First-principles data

Calculations on a neutral V_Rh center in Rh2LiSi2 [P4/mbm, No. 127] (cell size N_atoms = 30) with DFT-PBE yield a density of electronic states g(E) within roughly 0.4 eV on either side of the Fermi level of 0.286 states/eV per atom.
With DFT-r2SCAN, we obtain for L12 Au3Pd (remark: doubtful) a density of electronic states g(E) within roughly 0.4 eV on either side of the Fermi level of 0.305 states/eV per atom.
Calculations on Cd2SnO4 [Pbam] with DFT-r2SCAN yield a calculated minimum direct band gap of 1.098 eV.
With PBE+D3(BJ), we obtain for Al3Ga5Se8 [P3m1, No. 156] a unit-cell edge length a of 3.762 Å and a unit-cell edge length c of 32.12 Å.
Calculations on CdLi2SiO4 [Pmn21, No. 31] with DFT-PBEsol yield a Hill-averaged shear modulus G_H of 40.15 GPa, a Hill Young's modulus E_H of 104.3 GPa and a highest zone-center phonon frequency of the computed cell of 906.5 cm⁻¹.
Calculations on Bi3Y4Sb [Pm-3m, No. 221] with DFT-PBE yield a compression modulus of 56 GPa.
Calculations on Si8C7Ge [Pm] with DFT-PBEsol yield a density of electronic states g(E) within roughly 0.4 eV on either side of the Fermi level of 0.078 states/eV per atom.
Calculations on the (11-20) surface of Ga2CO [P3m1] (10.0 Å film) with DFT-r2SCAN (remark: doubtful: it includes the strain energy of another functional's geometry) yield an E_surf of 1.14 J m-2.
Measurements on bulk LiGaS2 (orthorhombic Pna21) find a band gap of 4.15 eV (single crystal, optical absorption). With HSE06@PBE, we obtain for the (11-20) surface of LiGaS2 [R3m] (7.2 Å film) a calculated band gap of 4.03 eV.
Calculations on a Cl_Se center (site 1 of 4) in HfSSe [P3m1, No. 156] (dopant: Cl, 8.33%) with PBE+D3(BJ) (remark: doubtful) yield a net spin magnetic moment per cell of 0.500 μ_B and a largest atomic spin magnetic moment of 0.080 μ_B.
With DFT-PBE, we obtain for a (100) slab of FeNi3 [I4/mmm, No. 139] (7.1 Å thick film) an average nearest-neighbour interatomic distance of 2.446 Å, a slab thickness d between the centres of the outermost atoms of 5.220 Å and a shortest interatomic distance of 2.438 Å.
With PBE+D3(BJ), we obtain for a 2D sheet of AuSbS2 [P4mm, No. 99] (1-layer slab) a density of electronic states g(E) within roughly 0.2 eV on either side of the Fermi level of 0.220 states/eV per atom.
With MACE-MPA-0+D3(BJ) (machine-learned potential), we obtain for a neutral Zr interstitial in ZrO2 [P42/nmc] (24-atom cell, O-rich) an E_form of 14.44 eV.
With DFT-r2SCAN, we obtain for a (0001) slab of D019 Ir3W (8.8 Å thick film) an E_surf of 2.78 J m-2.
When NbTe2 (C2/m) is measured, a = 19.39, b = 3.642, c = 9.375 Å (distorted 1T (1T') monoclinic, 300 K, X-ray diffraction, on the paper's own axes). Calculations on 1T''-niobium ditelluride with r2SCAN+D3(BJ) yield a unit-cell edge length a of 14.66 Å, a b of 3.664 Å and a unit-cell edge length c of 9.406 Å.
With PET-OMat-S (machine-learned potential), we obtain for VTiZrN3 [P3m1, No. 156] an elastic tensor component C44 of 165.4 GPa and an isotropic Poisson ratio (VRH) of 0.279.
Calculations on a neutral F_i center in VInC2 [R3m, No. 160] (relative to the pure elements, supercell of 28 atoms) with DFT-PBE (remark: doubtful: it includes the strain energy of another functional's geometry) yield an E_form of -0.33 eV.
Calculations on a (110) slab of cobalt disilicide (approximately 9 Å thick, with V on the outermost Si sites) with vdW-DF-C09 yield a density of electronic states g(E) within roughly 0.2 eV on either side of the Fermi level of 0.746 states/eV per atom.
With DFT (LDA), we obtain for a neutral V_Sn center in Sn2Ag2Sr [I4/mmm, No. 139] (cell size N_atoms = 25) a density of electronic states g(E) within roughly 0.4 eV on either side of the Fermi level of 0.434 states/eV per atom.
With HSE06@PBE, we obtain for a 2D sheet of gallium selenide a CBM depth below vacuum of 3.34 eV.
Calculations on NbTa2N3 [P-6, No. 174] with PET-OMat-S (machine-learned potential) yield a compression modulus of 299 GPa.
Calculations on a Br_Te center (site 1 of 2) in a sheet of tungsten ditelluride (dopant: Br, 4.17%) with DFT-PBE yield a density of electronic states g(E) within roughly 0.4 eV on either side of the Fermi level of 0.216 states/eV per atom.
With r2SCANh, we obtain for a (100) slab of AgKSb2S4 [C2, No. 5] (10.2 Å thick film) a CBM depth below vacuum of 3.24 eV.
With rev-vdW-DF2, we obtain for Nb3As [Pm-3n, No. 223] a density of electronic states g(E) within roughly 0.4 eV on either side of the Fermi level of 0.554 states/eV per atom.